cubic PbTiO3 (#221), starting symmetry: Pmmm
functional: HSE03
calculated bandgap: 2.47 eV

calcite-type CrBO3
functional: hybrid DFT (HSE06)
calculated bandgap: 4.10 eV

tetragonal In2GaAs3 (#119), lattice fixed to that of In2GaSb3
functional: DFT (PBEsol)
calculated bandgap: 0.00 eV

trigonal Ga3P2As (#156), sheared by +4.5% between the [11-20] and [0001] axes
functional: GW (G₀W₀@PBE)
calculated bandgap: 1.51 eV

cubic Te (#221), uniaxial strain ∥ [110]: -3%, transverse dimensions constant
functional: DFT (r2SCAN)
calculated bandgap: 0.00 eV
experimental value: unstrained Te (trigonal, P3121): band gap = 0.32 eV (quoted from earlier literature)

2H-YCuO2 (P63/mmc)
functional: GW (G₀W₀@PBE)
calculated bandgap: 3.75 eV
experimental value: YCuO2 (phase not stated): optical gap = 3.5 eV

sulvanite-type Cu3TaSe4, +2.4% strain applied along the [111] axis
functional: PBE0
calculated bandgap: 3.24 eV
experimental value: unstrained Cu3TaSe4 (P-43m): band gap = 2.43 eV (powder, optical absorption)

cubic PbBrI (#216), pressurized to 4 GPa
functional: GLLB-SC
calculated bandgap: 3.61 eV

monoclinic BaHg2Si2S7 (#7), lattice fixed to that of BaHg2Si2Se7
functional: DFT (PBEsol)
calculated bandgap: 1.77 eV

rhombohedral ScInN2 (#166)
functional: GW (G₀W₀@PBE)
calculated bandgap: 2.95 eV

tetragonal KLaTi2O6 (#121), +1.6% isotropic strain within the (001) plane
functional: DFT (LDA)
calculated bandgap: 1.66 eV

tetragonal BiNiO3 (#99), pressurized to 6 GPa
functional: DFT (LDA)
calculated bandgap: 0.00 eV
experimental value: BiNiO3 (triclinic distorted perovskite, P-1) at ambient pressure: band gap = 1.1 eV (powder, soft X-ray emission and absorption)

hexagonal WMoS4 (#187), +3% isotropic strain within the (0001) plane
functional: WC
calculated bandgap: 0.40 eV
experimental value: unstrained WMoS4 (alloy, P63/mmc): band gap = 1.4 eV (photoluminescence at ambient conditions)

rhombohedral HgZn4S5 (#160), -0.5% strain applied along the [1-100] axis
functional: DFT (PBEsol)
calculated bandgap: 0.84 eV

monoclinic Si2CGe (#8), +1% isotropic strain within the (010) plane
functional: DFT (PBE)
calculated bandgap: 0.00 eV

Pb2Ta2O7 (Fd-3m), on the lattice of Cd2Ta2O7
functional: HSEsol
calculated bandgap: 2.21 eV